formula	space group	functional	result	experimental value
TlI-type thallium bromide	-	PBE	V/N 36.7 Å³/atom	TlBr (Pm-3m): volume = 31.52 Å³/atom (diffraction)
orthorhombic TiNbVSn	Pmmm, No. 47	PBE	E_form -0.13 eV/atom	-
Li3AgC4	R32	r²SCAN	V/N 13.2 Å³/atom	-
monoclinic CuAs2F7	Cm, No. 8	r2SCAN+rVV10	V/N 14.9 Å³/atom	-
orthorhombic Sr3SnS	Pnma, No. 62	PBE	crystallographic density Dx 4.01 g/cm^3; signed distance to the hull of all other phases (positive above) 113 meV per atom; energy of cohesion 3.34 eV/atom; density of states at the Fermi energy 0.05 per eV per atom	-
cubic copper(II) sulfide (CuS)	Pa-3, No. 205	PBE	crystallographic density Dx 4.90 g/cm^3; signed distance to the hull of all other phases (positive above) 115 meV per atom; energy of cohesion 3.38 eV/atom	CuS (P63/mmc): density = 4.68 g/cm³, cohesive energy = 670.2 kJ/mol (standard enthalpy of atomisation at 298 K)
BaAl2	P4/nmm	PBE	E_form -0.26 eV/atom	-
cubic CaPdPo	F-43m, No. 216	r²SCAN	V/N 26.1 Å³/atom	-
monoclinic Sr2LuTaO6	P21/m, No. 11	r²SCAN	crystallographic density Dx 7.55 g/cm^3; signed distance to the hull of all other phases (positive above) 37 meV per atom; energy of cohesion 6.74 eV/atom	-
cubic NaTl2RhF6	Fm-3m, No. 225	r²SCAN	magnetic moment per atom 0.00 Bohr magnetons per atom	-
triclinic Cs2LiNbS4	P-1, No. 2	HSEsol	calculated energy band gap 3.42 eV	-
NaCl-type scandium monosulfide	-	r²SCAN	magnetic moment per atom 0.00 Bohr magnetons per atom	-
cubic indium oxychloride (InOCl)	P213, No. 198	HSEsol	magnetic moment per atom 0.00 Bohr magnetons per atom	-
trigonal cadmium thiogallate (CdGa2S4)	P-3m1, No. 164	r²SCAN	V/N 22.2 Å³/atom	CdGa2S4 (I-4): volume = 22.37 Å³/atom (diffraction)
monoclinic La6CoBi2	P21/c, No. 14	r²SCAN	maximum local moment m_max 0.13 Bohr magnetons; saturation magnetization 0.04 T	-
rhombohedral ZnHf(BO3)2	R3, No. 146	PBE	calculated energy band gap 4.39 eV	-